DFT results

## BaAgCuBi2 (P4/nmm)
AM05 results
calculated VBM–CBM gap: 0.00 eV

## CdZnSe₂ (P3m1), on the lattice of CdZnS2
DFT (PBEsol) results
calculated VBM–CBM gap: 0.96 eV
experiment: unstrained CdZnSe2 (alloy, F-43m): band gap 2.1 eV (experimental value quoted from Adachi's 2009 compilation)

## Ge₂Te₅ (C2/m)
LAK results
calculated VBM–CBM gap: 0.16 eV

## K2SnSeTe (P21/m), +2.25% uniaxial strain along [010]
r2SCANh results
calculated VBM–CBM gap: 1.41 eV

## Pt₂PdNi₄ (R3m), no spin
hybrid DFT (HSE06) results
calculated VBM–CBM gap: 0.00 eV

## BiNiO₃ (Imma)
hybrid DFT (HSE06) results
calculated VBM–CBM gap: 0.00 eV
experiment: BiNiO3 (triclinic distorted perovskite, P-1): band gap 1.1 eV (powder, soft X-ray emission and absorption)

## As₂S₂Se (R3̄m), +1.5% biaxial strain in the (0001) plane
Hartree-Fock results
calculated VBM–CBM gap: 6.02 eV
experiment: unstrained As2S2Se (amorphous): optical gap 2.1 eV

## RuNi₅ (Amm2), +1.2% biaxial strain in the (010) plane
hybrid DFT (HSE06) results
calculated VBM–CBM gap: 0.00 eV

## SiBr₃ (R3̄), on the lattice of SiI3
HSE06+D3 results
calculated VBM–CBM gap: 5.34 eV

## BaHfPd2Sb2 (P-3m1)
WC results
calculated VBM–CBM gap: 0.00 eV

## MgPt6Ga (P4/mmm)
AM05 results
calculated VBM–CBM gap: 0.00 eV

## Au₃Cu₂ (P3̄m1), +3.6% uniaxial strain along [11-20]
DFT (PBEsol) results
calculated VBM–CBM gap: 0.00 eV

## Zr₄MoGa₃ (I4/mcm)
hybrid DFT (HSE06) results
calculated VBM–CBM gap: 0.00 eV

## Sn₅Ge₁₀Pb (P3m1), +2% biaxial strain in the (0001) plane
rMS-RPBEl results
calculated VBM–CBM gap: 0.00 eV

## CuGeSiP₃ (Cm), -1.5% biaxial strain in the (100) plane
hybrid DFT (HSE06) results
calculated VBM–CBM gap: 0.00 eV

## VMn₂Si (P4/mmm), -1.5% biaxial strain in the (001) plane
DFT (r2SCAN) results
remark: doubtful
calculated VBM–CBM gap: 0.00 eV